At the rev-vdW-DF2 level, SiS2 in P42/nmc (on the lattice of GeS2) shows a theoretical band gap Eg of 1.50 eV. At the r²SCAN+D3(BJ) level, MgCd5Te6 in C222 (strained +1.5% in shear between [010] and [001]) shows a theoretical band gap Eg of 1.49 eV. According to HISS, LaAl2Si2 in P-3m1 (+1% (0001) biaxial strain) has a theoretical band gap Eg of 0.00 eV. According to HSE, CsCaN3O6 in R3 has a theoretical band gap Eg of 4.78 eV. According to HSE, LaLuCu2O4 in P-3m1 has a theoretical band gap Eg of 3.98 eV. According to CAM-B3LYP, Li2ZrO3 in C2/c has a theoretical band gap Eg of 9.42 eV. Measurements on it find a smallest direct gap of 5.5 eV (powder, UV-vis diffuse reflectance). According to LC-ωPBE, Ra3Sr3Se2O4 in P-1 has a theoretical band gap Eg of 7.52 eV. At the MVS level, Cs2CaMgF6 in Fm-3m shows a theoretical band gap Eg of 8.86 eV. According to DD-r²SCANH, CdHgZn2S4 in Cm has a theoretical band gap Eg of 2.37 eV. According to r²SCAN+SOC, CdInGaSe2Te2 in C2 has a theoretical band gap Eg of 1.25 eV. According to HSE, MgPb2Zn2S5 in R3m has a theoretical band gap Eg of 1.09 eV. At the HSE12 level, Au3Mn2 in I4/mmm (remark: not the ground state) shows a theoretical band gap Eg of 0.00 eV. At the GGA-PBEsol level, KCdYF6 in P312 shows a theoretical band gap Eg of 5.13 eV. According to DD-RSH-CAM, LuAuO2 in R-3m has a theoretical band gap Eg of 4.27 eV. At the HSE level, Ca4SbAs in P4/mmm shows a theoretical band gap Eg of 0.00 eV. At the HSE level, Ca2La4Pb2ON in I4/mmm (constrained to the Ca2La4Sn2ON lattice) shows a theoretical band gap Eg of 0.00 eV. According to PBEsol+D3(BJ), Al2PSb in R3m (-3% (10-10) biaxial strain) (remark: doubtful: the gap is so narrow that the bands may be crossed or inverted) has a theoretical band gap Eg of 0.10 eV. At the HSE level, SiSe2 in I-42d shows a theoretical band gap Eg of 3.42 eV. In experiments on SiSe2 (phase not stated), the band gap is 2.4 eV. At the r²SCAN level, MgZnPbSnS4 in P2/m (remark: doubtful: the gap is so narrow that the bands may be crossed or inverted) shows a theoretical band gap Eg of 0.07 eV. At the B1WC level, MgZnSe2 in P3m1 shows a theoretical band gap Eg of 2.61 eV. According to HISS+SOC, InGa2Al3P6 in P3m1 has a theoretical band gap Eg of 2.19 eV. According to HSE, TiV2C2N in C2 has a theoretical band gap Eg of 0.00 eV. At the evGW0@PBEsol level, SrPdH4 in Immm (+4.5% shear strain between [001] and [100]) shows a theoretical band gap Eg of 2.93 eV. At the M06-SX level, In2AlP2As in I-4m2 (+0.8% (001) biaxial strain) shows a theoretical band gap Eg of 1.80 eV. At the DD-RSH-CAM+SOC level, GaOCl in Pmmn shows a theoretical band gap Eg of 6.96 eV. According to DSH, Pb2ZnI6 in P-31m (constrained to the Pb2CdI6 lattice) has a theoretical band gap Eg of 3.70 eV. According to rSCAN, Rb2AgAlBr6 in Fm-3m has a theoretical band gap Eg of 1.76 eV. At the r²SCAN level, Ga2AlB2As5 in Cm shows a theoretical band gap Eg of 0.80 eV. According to r²SCAN, AlBAs2 in P-4m2 has a theoretical band gap Eg of 0.84 eV. At the r²SCAN0 level, In2Al3N5 in I-4m2 shows a theoretical band gap Eg of 3.25 eV. According to r²SCAN, W2TaNbC4 in Pmmm (constrained to the Ti2TaNbC4 lattice) has a theoretical band gap Eg of 0.00 eV. According to HSE, Au2AlBSe4 in I-4 has a theoretical band gap Eg of 1.30 eV.